Simulation summary

Crystal & Space group & Case & Theory & Remark & Result & observed \\
\hline
ordered CeCd$_{0.5}$Hg$_{0.5}$O$_{3}$ & R32 & +1.2% biaxial strain in the (11-20) plane & PBEsol & doubtful & reciprocal of the direction-averaged inverse hole effective mass 2.651 m_0 & - \\
ordered Li$_{2}$Zr$_{0.5}$Ti$_{0.5}$SiO$_{5}$ & P4mm & +1.2% biaxial strain in the (001) plane & PBEsol & - & reciprocal of the direction-averaged inverse hole effective mass 1.502 m_0; elastic strain energy 1.748 meV/atom; mean in-plane stress σ$_{∥}$ (positive = tensile) 2.257 GPa & - \\
PbSiN$_{2}$ & P3m1 & - & LDA & - & reciprocal of the direction-averaged inverse hole effective mass 0.431 m_0 & - \\
CaZn$_{2}$P$_{2}$ & P$\bar{3}$m1 & -0.75% biaxial strain in the (11-20) plane & PBEsol & - & reciprocal of the direction-averaged inverse hole effective mass 0.218 m_0; elastic strain energy 1.210 meV/atom; mean in-plane stress σ$_{∥}$ (positive = tensile) -1.248 GPa & - \\
Hf2TiS6 & P-3m1 & -0.8% biaxial strain in the (0001) plane & PBE+D3(BJ) & doubtful: the gap is so narrow that the bands may be inverted & reciprocal of the direction-averaged inverse hole effective mass 0.563 m_0 & - \\
B$_{12}$PbSn & P4/mmm & at 12 GPa & PBE & doubtful & reciprocal of the direction-averaged inverse hole effective mass 0.396 m_0 & - \\
GeSb$_{2}$S$_{4}$ & R3m & -0.5% uniaxial strain along [0001] & rVV10 & doubtful: the gap is so narrow that the bands may be inverted & reciprocal of the direction-averaged inverse hole effective mass 0.364 m_0 & - \\
wurtzite magnesium telluride & - & +3% biaxial strain in the (10-10) plane, other dimensions held & r²SCAN+SOC & - & reciprocal of the direction-averaged inverse hole effective mass 0.482 m_0 & - \\
tungstenite (tungsten disulfide) & P6$_{3}$/mmc & -2.25% uniaxial strain along [11-20], other dimensions held & LAK & - & reciprocal of the direction-averaged inverse hole effective mass 0.669 m_0 & WS2 (single-layer 2H, P63/mmc): hole mass 0.45 m_e (monolayer, doped, 85 K, ARPES) \\
La2I3Br3 & P-6 & -3% biaxial strain in the (11-20) plane & PBEsol & - & reciprocal of the direction-averaged inverse hole effective mass 0.639 m_0; elastic strain energy 10.12 meV/atom; mean in-plane stress σ$_{∥}$ (positive = tensile) -1.542 GPa & - \\
Hg$_{2}$B$_{2}$O$_{5}$ & P$\bar{1}$ & - & PBE & doubtful & reciprocal of the direction-averaged inverse hole effective mass 3.424 m_0 & - \\
PbGeSiO$_{6}$ & P2 & - & PBE & doubtful & reciprocal of the direction-averaged inverse hole effective mass 2.999 m_0 & - \\
Ba4ZrTiSn2O12 & I4/mmm & - & revPBE & doubtful & reciprocal of the direction-averaged inverse hole effective mass 1.315 m_0 & - \\
ordered BaZr$_{0.5}$Ti$_{0.5}$O$_{3}$ & Pmm2 & -1% biaxial strain in the (001) plane & PBEsol & doubtful & reciprocal of the direction-averaged inverse hole effective mass 1.237 m_0 & - \\
ordered Mg$_{0.5}$Zn$_{0.5}$O & P3m1 & -1.5% biaxial strain in the (0001) plane & LDA & - & reciprocal of the direction-averaged inverse hole effective mass 0.985 m_0; elastic strain energy 3.713 meV/atom; mean in-plane stress σ$_{∥}$ (positive = tensile) -3.364 GPa & - \\
ottemannite tin sesquisulfide & Pnma & +3% biaxial strain in the (010) plane, other dimensions held & rVV10 & - & reciprocal of the direction-averaged inverse hole effective mass 0.856 m_0; elastic strain energy 7.430 meV/atom; mean in-plane stress σ$_{∥}$ (positive = tensile) 1.429 GPa & - \\
ordered In$_{0.5}$Ga$_{0.25}$Al$_{0.25}$P & R3m & +2.4% uniaxial strain along [11-20], other dimensions held & PBE & - & reciprocal of the direction-averaged inverse hole effective mass 0.177 m_0; elastic strain energy 4.955 meV/atom; σ (uniaxial, tension positive) 2.808 GPa & - \\
LaSbSc$_{2}$O$_{6}$ & R32 & at 16 GPa & PBEsol & - & reciprocal of the direction-averaged inverse hole effective mass 0.924 m_0 & - \\
WMoSSe3 & Pmn21 & +0.5% biaxial strain in the (010) plane & GFN1-xTB (tight binding) & - & reciprocal of the direction-averaged inverse hole effective mass 1.192 m_0 & - \\
SnZn$_{4}$S$_{5}$ & I$\bar{4}$m2 & - & PBEsol & doubtful & reciprocal of the direction-averaged inverse hole effective mass 1.542 m_0 & - \\
aluminum tantalate & C2/c & +2.25% biaxial strain in the (001) plane & PBEsol & doubtful & reciprocal of the direction-averaged inverse hole effective mass 2.253 m_0 & - \\
indium monofluoride & - & two-dimensional crystal & GLLB-SC & - & reciprocal of the direction-averaged inverse hole effective mass 0.674 m_0 & - \\
ordered In$_{0.125}$Ga$_{0.875}$Se & P3m1 & +1.2% shear strain between [1-100] and [0001] & RPBE+D3 & - & reciprocal of the direction-averaged inverse hole effective mass 0.277 m_0 & - \\
BaLaBiCl$_{8}$ & C2 & -1% uniaxial strain along [010] & PBEsol & - & reciprocal of the direction-averaged inverse hole effective mass 1.652 m_0; elastic strain energy 0.624 meV/atom; σ (uniaxial, tension positive) -0.712 GPa & - \\